Calculated properties

At the r2SCAN level, WSe3 (Pm-3m) shows a N(E) within ~0.2 eV of E_F of 0.665 states/eV per atom, a mean Fermi speed of 5.921 10⁵ m/s, a G_VRH of 33.76 GPa, a Young's modulus (Voigt–Reuss–Hill average) of 89.12 GPa, a C11 of 177.0 GPa and a C12 of 35.27 GPa.

At the PBE level, TaMoS2Se2 (P-6m2) shows a N(E) within ~0.2 eV of E_F of 0.450 states/eV per atom.

According to PBE, a free-standing 2D crystal of ZrS2 (at the lattice parameters of TaS2) has a N(E) within ~0.2 eV of E_F of 0.137 states/eV per atom.

According to LDA, Li5ZrNAs2 (P4/mmm) (remark: doubtful: the k-mesh, or the interpolation on it, may be too coarse) has a N(E) within ~0.2 eV of E_F of 0.107 states/eV per atom.

At the PBE level, BiO2 (P4_2/mnm) shows a N(E) within ~0.2 eV of E_F of 0.379 states/eV per atom.

At the PBEsol level, V2GaN (P6_3/mmc) (-1% strain applied along the [0001] axis) shows a N(E) within ~0.2 eV of E_F of 0.761 states/eV per atom, a strain energy per atom of 0.643 meV/atom and a tension-positive uniaxial stress of -2.160 GPa.

According to PBEsol, GeSb2Te4 (R-3m) (remark: doubtful) has a N(E) within ~0.2 eV of E_F of 0.327 states/eV per atom.

At the PBE level, WC-type NbN (P-6m2) shows a N(E) within ~0.2 eV of E_F of 0.118 states/eV per atom.

At the PBEsol level, TiTaRuAl (P4mm) (at the lattice parameters of TiTaRuCo) shows a N(E) within ~0.2 eV of E_F of 1.067 states/eV per atom and a mean Fermi speed of 1.877 10⁵ m/s.

According to SCAN, B2 NiAl (Pm-3m) (at 4 GPa) has a N(E) within ~0.2 eV of E_F of 0.382 states/eV per atom and a mean Fermi speed of 7.813 10⁵ m/s.

At the PBE level, TcO2 (I4_1/amd) shows a N(E) within ~0.2 eV of E_F of 0.824 states/eV per atom and a total-energy difference E − E_P21/c of 277.3 meV/atom.

According to LDA, a free-standing 2D crystal of VSSe (at the lattice parameters of TiSSe) (remark: doubtful) has a N(E) within ~0.2 eV of E_F of 0.519 states/eV per atom and a spin polarisation of the electronic states near the Fermi level of 19.51 %.

According to r2SCAN, Ag (R-3m) (-3% uniaxial strain along [1-100]) has a N(E) within ~0.2 eV of E_F of 0.264 states/eV per atom, a mean Fermi speed of 14.03 10⁵ m/s and a tension-positive uniaxial stress of -2.605 GPa.

According to r2SCAN, NiAgCu4Al2 (R3m) has a N(E) within ~0.2 eV of E_F of 0.292 states/eV per atom.

According to TPSS, Ti2NbMoN4 (P3m1) (+1% uniaxial strain along [1-100]) has a N(E) within ~0.2 eV of E_F of 0.646 states/eV per atom.

According to r2SCAN, A15 Nb3Ge (Pm-3n) has a N(E) within ~0.2 eV of E_F of 1.292 states/eV per atom.

At the PBE level, Sr2Tl2NP (Pmmm) (under 0.5 GPa pressure) shows a N(E) within ~0.2 eV of E_F of 0.465 states/eV per atom.

According to LDA, a sheet of MoReS3Se (-0.75% uniaxial strain along a shortest lattice vector) has a N(E) within ~0.2 eV of E_F of 0.437 states/eV per atom.

At the PBE level, TaW3N4 (Pmm2) shows a N(E) within ~0.2 eV of E_F of 0.437 states/eV per atom.

According to r2SCAN, NiAl3 (Cmmm) has a N(E) within ~0.2 eV of E_F of 0.375 states/eV per atom.

At the optB88-vdW level, Nb3Co (Pm-3n) shows a N(E) within ~0.2 eV of E_F of 0.909 states/eV per atom.

According to PBEsol, SrFe2HfO6 (Imm2) (remark: not the ground state) has a N(E) within ~0.2 eV of E_F of 0.527 states/eV per atom, a spin polarisation of the electronic states near the Fermi level of -75.19 % and a highest spin moment of any atom of 2.385 μB.

At the PBE level, CsHfBr3 (P6_3/mmc) shows a N(E) within ~0.2 eV of E_F of 0.448 states/eV per atom.

At the PW91 level, ordered W0.5Mo0.5N (P-3m1) (under +1.5% shear between [0001] and [1-100]) shows a N(E) within ~0.2 eV of E_F of 0.452 states/eV per atom and a mean Fermi speed of 7.160 10⁵ m/s.

At the PBE level, a free-standing 2D crystal of TiSSe (remark: doubtful) shows a N(E) within ~0.2 eV of E_F of 0.184 states/eV per atom.

According to AM05, MnBi (P63/mmc) (-2.25% biaxial strain in the (11-20) plane) has a N(E) within ~0.2 eV of E_F of 0.548 states/eV per atom, a mean Fermi speed of 4.989 10⁵ m/s, a spin polarisation of the electronic states near the Fermi level of -0.87 %, a highest spin moment of any atom of 3.330 μB, a strain energy per atom of 7.911 meV/atom and an average in-plane stress (σ_xx + σ_yy)/2 (tensile > 0) of -2.661 GPa. Experiment gives MnBi (P63/mmc) an ordered moment of 3.9 μB (for Mn, at 5 K, by neutron diffraction, on a single crystal).

According to r²SCAN+D3(BJ), Cu2AsF (P-4m2) has a N(E) within ~0.2 eV of E_F of 0.275 states/eV per atom and a mean Fermi speed of 6.299 10⁵ m/s.

At the LDA level, SbBN2 (P-6m2) shows a N(E) within ~0.2 eV of E_F of 0.396 states/eV per atom and a mean Fermi speed of 3.837 10⁵ m/s.

At the PBEsol level, La6ZnSnC2 (P4/mmm) (at the lattice parameters of La6ZnGeC2) shows a N(E) within ~0.2 eV of E_F of 0.918 states/eV per atom.

According to WC, LaTi2SbO6 (Cm) has a N(E) within ~0.2 eV of E_F of 0.126 states/eV per atom.

According to PBEsol, rock-salt TiN (Fm-3m) has a N(E) within ~0.2 eV of E_F of 0.403 states/eV per atom, a mean Fermi speed of 7.327 10⁵ m/s, a G_VRH of 199.4 GPa, a Young's modulus (Voigt–Reuss–Hill average) of 489.9 GPa, a C12 of 131.0 GPa and a C44 of 169.2 GPa. Experiment gives it a shear modulus of 192 GPa (cubic), a Young's modulus of 343 GPa, a C12 of 165 GPa (cubic) and a C44 of 163 GPa (cubic).

At the r2SCAN level, CoPt2Si6 (I4/mmm) (under +6.75% shear between [100] and [001]) shows a N(E) within ~0.2 eV of E_F of 0.159 states/eV per atom.